Compound	Symmetry	System	Functional	Remark	Result	observed
Ta5As6	P63/mcm, no. 193	-	DFT-PBEsol	-	density ρ 11.28 g/cm^3; average nearest-neighbor distance 2.579 angstrom; a 6.165 angstrom; unit-cell parameter c 12.12 angstrom; average nearest-neighbor distance at the 6-coordinate As site 2.706 angstrom	-
Na2HCl	R-3m	-	DFT-PBEsol	-	density ρ 1.870 g/cm^3; average nearest-neighbor distance 2.589 angstrom; a 3.722 angstrom; unit-cell parameter c 18.30 angstrom; average nearest-neighbor distance at the 6-coordinate Na site 2.639 angstrom	-
cubic BaF2	Fm-3m, no. 225	-	DFT-PBE	-	density ρ 4.796 g/cm^3	density = 4.89 g/cm³ (undoped)
BaSrHf2O6	I-42m	-	DFT-PBEsol	-	density ρ 8.020 g/cm^3; average nearest-neighbor distance 2.205 angstrom; a 5.804 angstrom	-
WS3	I4/mcm, no. 140	at 3 GPa	rev-vdW-DF2	-	density ρ 5.604 g/cm^3; average nearest-neighbor distance 2.255 angstrom; minimum nearest-neighbour distance for W 2.309 angstrom	-
cubic perovskite TiSrO3	-	-	DFT-PBEsol	-	density ρ 5.152 g/cm^3; average nearest-neighbor distance 2.109 angstrom; a 3.896 angstrom; minimum nearest-neighbour distance for Ti 1.948 angstrom	density = 5110 kg/m³ (298 K), a = 3.9 Å (cubic perovskite, ceramic, 298 K, powder XRD)
GaCuSTe	Pm, no. 6	-	DFT-PBE	-	density ρ 4.497 g/cm^3; average nearest-neighbor distance 2.400 angstrom; a 6.369 angstrom; length of lattice vector b 3.843 angstrom; unit-cell parameter c 8.957 angstrom; cell angle beta (conventional cell) 99.32 degrees	-
MoV3S8	C2/m	-	DFT-r2SCAN	-	density ρ 4.197 g/cm^3; average nearest-neighbor distance 2.325 angstrom; a 10.53 angstrom; length of lattice vector b 6.393 angstrom; unit-cell parameter c 5.941 angstrom; cell angle beta (conventional cell) 90.52 degrees	-
NiPt	R-3m, no. 166	-	DFT-PBEsol	-	density ρ 16.21 g/cm^3; average nearest-neighbor distance 2.603 angstrom; a 2.677 angstrom; unit-cell parameter c 12.56 angstrom; average nearest-neighbor distance at the 12-coordinate Pt site 2.640 angstrom	-
AlMo	Cmmm, no. 65	-	DFT-PBE	-	density ρ 6.656 g/cm^3; average nearest-neighbor distance 2.699 angstrom; a 3.293 angstrom; length of lattice vector b 4.356 angstrom; unit-cell parameter c 4.276 angstrom; average nearest-neighbor distance at the 12-coordinate Mo site 2.827 angstrom	-
Mo2VTaP4	Pmm2, no. 25	-	DFT-r2SCAN	-	density ρ 7.841 g/cm^3; average nearest-neighbor distance 2.443 angstrom; a 3.199 angstrom; length of lattice vector b 3.236 angstrom; unit-cell parameter c 11.20 angstrom; average nearest-neighbor distance at the 6-coordinate V site 2.416 angstrom	-
L12 PdFe3	Pm-3m	-	DFT-PBE	-	density ρ 8.706 g/cm^3; average nearest-neighbor distance 2.644 angstrom; a 3.739 angstrom; average nearest-neighbor distance at the 12-coordinate Fe site 2.644 angstrom	a = 3.818 Å (diffraction)
L12 Al3Y	Pm-3m, no. 221	-	DFT (LDA)	-	density ρ 3.835 g/cm^3; average nearest-neighbor distance 2.963 angstrom; a 4.190 angstrom; average nearest-neighbor distance at the 12-coordinate Al site 2.963 angstrom	Al3Y (hexagonal, high-temperature): density = 3.6 g/cm³
InLi2LaO4	C2/m, no. 12	at 10 GPa	DFT-PBEsol	-	density ρ 6.100 g/cm^3; average nearest-neighbor distance 2.079 angstrom; average nearest-neighbor distance at the 6-coordinate In site 2.183 angstrom	-
TaReS3Te	P3m1	-	PBE+D3(BJ)	-	density ρ 8.662 g/cm^3; average nearest-neighbor distance 2.479 angstrom; a 3.278 angstrom; unit-cell parameter c 12.17 angstrom; average nearest-neighbor distance at the 3-coordinate Re site 2.372 angstrom	-
BiAg3	Pm-3m, no. 221	-	DFT (LDA)	-	density ρ 11.63 g/cm^3; average nearest-neighbor distance 2.996 angstrom; a 4.237 angstrom; average nearest-neighbor distance at the 12-coordinate Bi site 2.996 angstrom	-
SnTiBa2O6	Fm-3m, no. 225	-	DFT-PBEsol	-	density ρ 6.715 g/cm^3; average nearest-neighbor distance 2.160 angstrom; a 8.100 angstrom; average nearest-neighbor distance at the 12-coordinate Ba site 2.864 angstrom	-
ScCu	Cmcm, no. 63	-	DFT-PBEsol	-	density ρ 5.271 g/cm^3; average nearest-neighbor distance 2.648 angstrom; a 3.236 angstrom; length of lattice vector b 9.876 angstrom; unit-cell parameter c 4.278 angstrom; average nearest-neighbor distance at the 13-coordinate Sc site 3.028 angstrom	-
HfZrBa2O6	P4/mmm, no. 123	-	DFT-PBE	-	density ρ 7.082 g/cm^3; average nearest-neighbor distance 2.278 angstrom; a 4.218 angstrom; unit-cell parameter c 8.439 angstrom; average nearest-neighbor distance at the 5-coordinate Hf site 2.103 angstrom	-
Ta3NbSi4	Pmm2, no. 25	-	DFT (LDA)	-	density ρ 10.07 g/cm^3; average nearest-neighbor distance 2.638 angstrom; a 3.198 angstrom; length of lattice vector b 7.963 angstrom; unit-cell parameter c 4.842 angstrom; average nearest-neighbor distance at the 10-coordinate Nb site 2.746 angstrom	-
NbMnO4	Cmmm, no. 65	-	DFT-PBEsol	not the ground state	density ρ 5.282 g/cm^3; average nearest-neighbor distance 1.952 angstrom; a 6.476 angstrom; length of lattice vector b 6.936 angstrom; unit-cell parameter c 2.965 angstrom; average nearest-neighbor distance at the 6-coordinate Mn site 2.008 angstrom	NbMnO4 (rutile, P42/mnm): density = 5.02 g/cm³ (293 K, pycnometry)
FeCo	Fd-3m, no. 227	-	DFT-PBEsol	-	density ρ 9.016 g/cm^3; average nearest-neighbor distance 2.463 angstrom; a 6.967 angstrom	FeCo (wairauite, Pm-3m): density = 8.23 g/cm³ (calculated from X-ray cell)
AlTa	Cmmm, no. 65	-	DFT-r2SCAN	-	density ρ 10.43 g/cm^3; average nearest-neighbor distance 2.817 angstrom; a 3.798 angstrom; length of lattice vector b 4.161 angstrom; unit-cell parameter c 4.190 angstrom; average nearest-neighbor distance at the 12-coordinate Ta site 2.866 angstrom	-
CGeSi10	Cm, no. 8	-	DFT-PBE	-	density ρ 2.694 g/cm^3; average nearest-neighbor distance 2.228 angstrom; a 19.53 angstrom; length of lattice vector b 3.754 angstrom; unit-cell parameter c 6.520 angstrom; cell angle beta (conventional cell) 109.5 degrees	-